tetragonal MnCr2O4 (I41/amd, tetragonal)
functional: LAK
computed largest energy gap near the Fermi level: 2.086 eV
computed HOMO-LUMO gap: 2.086 eV
observed: MnCr2O4 (Fd-3m): band gap = 2.5 eV (single crystal, 10 K, optical conductivity onset from reflectivity)

CuGaTe2 (R-3m), Co substituting for Cu, 1 in 7
functional: PBE
ΔE_sub: -0.10 eV

hexagonal ScGa2N3 (P63mc, hexagonal), Si_{N} center (next to 3 Ga and 1 Sc), 1 in 24
functional: PBE
ΔE_sub: 3.74 eV

TiVMnCo (P4mm)
functional: PET-OMat-S (machine-learned potential)
E_f: -0.30 eV per atom

tetragonal Ni2CaSi2 (I4/mmm, tetragonal)
functional: PET-OMat-S (machine-learned potential)
mean atomic volume: 15.3 Å³/atom

monoclinic ScInN2 (Cm, monoclinic)
functional: MACE-MPA-0 (machine-learned potential)
mean atomic volume: 15.3 Å³/atom

Pt2PbSnS3Se5, atomically thin sheet
functional: MS2
remark: doubtful
ionization potential: 5.99 eV

2H-SnS2 (P-3m1), sheet, 1 layer
functional: r2SCAN+D3(BJ)
electron affinity: 5.16 eV
observed: SnS2 (P-3m1): electron affinity = 4.24 eV

rhombohedral Zn2Mg3O5 (R-3m, rhombohedral), F_{O} center (site 3 of 3), 1 in 20
functional: r2SCAN+D3(BJ)
remark: doubtful: it includes the strain energy of another functional's geometry
ΔE_sub: 1.68 eV

rhombohedral Al2Ga2InAs5(11-20) surface (R3m, rhombohedral), 6.1 Å film
functional: PBEsol
mean nearest-neighbour distance: 2.464 Å
slab thickness between the outermost nuclei: 4.886 Å
shortest interatomic distance d_min: 2.428 Å

rhombohedral K2ClBr(11-20) surface (R-3m, rhombohedral), 6.8 Å film
functional: HSE06@PBE
computed smallest direct gap: 5.003 eV

trigonal Hf2S3Se (P3m1, trigonal), P_{S} center (site 3 of 3), 1 in 12
functional: r2SCAN
remark: doubtful: it includes the strain energy of another functional's geometry
ΔE_sub: 2.74 eV